Al2In2ScZr3 (space group I4mm, #107) was studied in hybrid DFT (HSE06), where its volume equals 20.5 Å³ per atom.
Cu2InPd (space group P4/mmm, #123) was studied in DFT (r2SCAN), where its volume equals 14.6 Å³ per atom.
Within MACE-MPA-0 (machine-learned potential), CaPtGeH (space group P4/nmm) is found to have a volume of 16.5 Å³ per atom.
Within DFT-PBEsol, tetragonal molybdenum digermanide is found to have a volume of 14.8 Å³ per atom. In experiments on MoGe2 (Pnma), the volume is 15.65 Å³/atom (diffraction).
ordered In0.2Al0.8As0.4Sb0.6 (space group Cm, #8) was studied in LC-ωPBE, where its volume equals 26.4 Å³ per atom.
F6PbPd (space group R-3, #148) ((0001)-plane biaxial strain: +1%) was studied in PET-MAD-S 1.6+D3(BJ) (machine-learned potential), where its volume equals 15.1 Å³ per atom.
Within DFT (r2SCAN), CsF6InZn (space group P312, #149) is found to have a volume of 19.2 Å³ per atom.
Within DFT (r2SCAN), Cu2CdGeSeS3 (space group P1) is found to have a volume of 20.6 Å³ per atom.
ordered Mg2.5Cd0.5Pt2Au (space group I4/mmm, #139) (at 10 GPa) was studied in DFT (LDA), where its volume equals 14.8 Å³ per atom.
IrV (space group C2/m, #12) was studied in DFT (r2SCAN), where its volume equals 13.6 Å³ per atom. In the lab, IrV (P4/mmm) shows a volume of 13.79 Å³/atom (diffraction).
CuAu-I-type MnPd (-0.75% [110] uniaxial strain) was studied in DFT (r2SCAN), where its volume equals 15.0 Å³ per atom. Measurements on unstrained MnPd (P4/mmm) find a volume of 14.84 Å³/atom (diffraction).
LaLiMgPd2 (space group I-4m2, #119) (-0.8% [100] uniaxial strain) was studied in vdW-DF-cx, where its volume equals 20.1 Å³ per atom.
Cl6PdS2 (space group P-1, #2) (at 4 GPa) was studied in r2SCAN+D3(BJ), where its volume equals 21.3 Å³ per atom.
Au3CaSi (space group I4mm, #107) was studied in DFT (r2SCAN), where its volume equals 20.2 Å³ per atom.
Au2Nb (space group I4/mmm, #139) was studied in DFT-PBEsol, where its volume equals 17.0 Å³ per atom. Measurements on Au2Nb (P6/mmm) find a volume of 16.89 Å³/atom (diffraction).
chlorine azide (N3Cl) (space group Cmc21, #36) was studied in DFT (LDA), where its volume equals 14.5 Å³ per atom.
Within rigid-ion Morse (force field), Mg6O7Zn (space group R-3m, #166) is found to have a volume of 9.5 Å³ per atom.
Within DFT (r2SCAN), MgSiN2 (space group R3m) is found to have a volume of 10.8 Å³ per atom.
Within vdW-DF3-opt2, CdI2-type silicon disulfide (+1% [11-20] uniaxial strain) is found to have a volume of 18.3 Å³ per atom. In the lab, unstrained SiS2 (I-42d) shows a volume of 21.34 Å³/atom (diffraction).
Within DFT (r2SCAN), Pt2CuIn (space group I4/mmm) is found to have a volume of 15.4 Å³ per atom.
Within hybrid DFT (HSE06), ordered Zn0.25Hg0.75S (space group I-42m, #121) is found to have a volume of 24.3 Å³ per atom.
Within hybrid DFT (HSE06), ordered Mg0.25Hg0.25Zn0.25Cd0.25Te (space group Cm, #8) is found to have a volume of 33.3 Å³ per atom.
Within DFT-PBEsol, LiNa2Rh3Sn3Zr3 (space group Imm2, #44) is found to have a volume of 17.3 Å³ per atom.
ordered Zn2AsI0.5Br0.5 (space group I-4, #82) ((100)-plane biaxial strain: -1.6%) was studied in DFT (r2SCAN), where its volume equals 25.8 Å³ per atom.